{"compound": "titanite (TiCaSiO5)", "space_group": "#15", "method": "B3LYP", "calculated energy band gap [eV]": 4.9}
{"compound": "double perovskite Cs2NaFeCl6", "space_group": "Fm-3m", "system": "on the r2SCAN+U+rVV10 structure", "method": "HSE", "calculated energy band gap [eV]": 3.1, "experiment": "optical gap = 2.1 eV (roughly, at room temperature, by optical absorption and photoluminescence, on a single crystal)"}
{"compound": "corundum-type Ta2Mg4O9", "method": "SCAN", "calculated energy band gap [eV]": 4.8}
{"compound": "Ga2BaSi2O8", "space_group": "#15", "method": "PBE0", "calculated energy band gap [eV]": 6.7}
{"compound": "CdSiP2 chalcopyrite", "system": "structure from r2SCAN relaxation", "method": "an optimally tuned hybrid with spin-orbit coupling", "calculated energy band gap [eV]": 2.1, "experiment": "band gap = 2.1 eV (chalcopyrite, 300 K)"}
{"compound": "ilmenite-type TiMgO3", "system": "structure from r2SCAN relaxation", "method": "HLE17", "calculated energy band gap [eV]": 3.7, "experiment": "band gap = 3.7 eV (298 K)"}
{"compound": "bytízite (Cu3SbSe3)", "system": "structure from r2SCAN relaxation", "method": "r2SCAN0", "calculated energy band gap [eV]": 2.1, "experiment": "optical gap = 0.95 eV (roughly, from a Tauc plot for an indirect gap, at room temperature, by optical absorption, on a powder)"}
{"compound": "stannite-type ZnCu2GeSe4", "method": "HSEsol", "calculated energy band gap [eV]": 0.9, "experiment": "ZnCu2GeSe4 (phase not stated): band gap = 1.6 eV (direct)"}
{"compound": "scheelite-type MoSrO4", "space_group": "#88", "system": "structure from r2SCAN relaxation", "method": "QSGW with the vertex", "calculated energy band gap [eV]": 6.9}
{"compound": "corundum-type V2O3", "space_group": "R-3c", "method": "PBE0", "calculated energy band gap [eV]": 2.8, "experiment": "V2O3 (phase not stated): band gap = 0.66 eV (low-temperature insulating phase)"}
{"compound": "Ru3Ba4O10", "space_group": "#64", "method": "r2SCAN0", "calculated energy band gap [eV]": 2.7}
{"compound": "BiPS4", "space_group": "#73", "system": "using the r2SCAN-rVV10 relaxed structure", "method": "r2SCAN0", "calculated energy band gap [eV]": 3.1}
{"compound": "GdScO3", "space_group": "Pnma", "system": "on the r2SCAN structure", "method": "r2SCANh", "calculated energy band gap [eV]": 5.8}
{"compound": "pyrite-type PtSb2", "space_group": "#205", "system": "structure from r2SCAN relaxation", "method": "mTASK", "calculated energy band gap [eV]": 0.0, "experiment": "band gap = 0.1 eV (pyrite, indirect, optical absorption)"}
{"compound": "CrPbO4", "space_group": "#14", "method": "AM05", "calculated energy band gap [eV]": 1.9, "experiment": "band gap = 2.3 eV (monazite, monoclinic P21/n, optical absorption)"}
{"compound": "c-Zr3N4", "space_group": "#220", "system": "structure from r2SCAN relaxation", "method": "evGW0", "calculated energy band gap [eV]": 1.5, "experiment": "band gap = 1.6 eV (cubic Th3P4 type, direct; spectroscopy combined with theory, soft X-ray spectroscopy)"}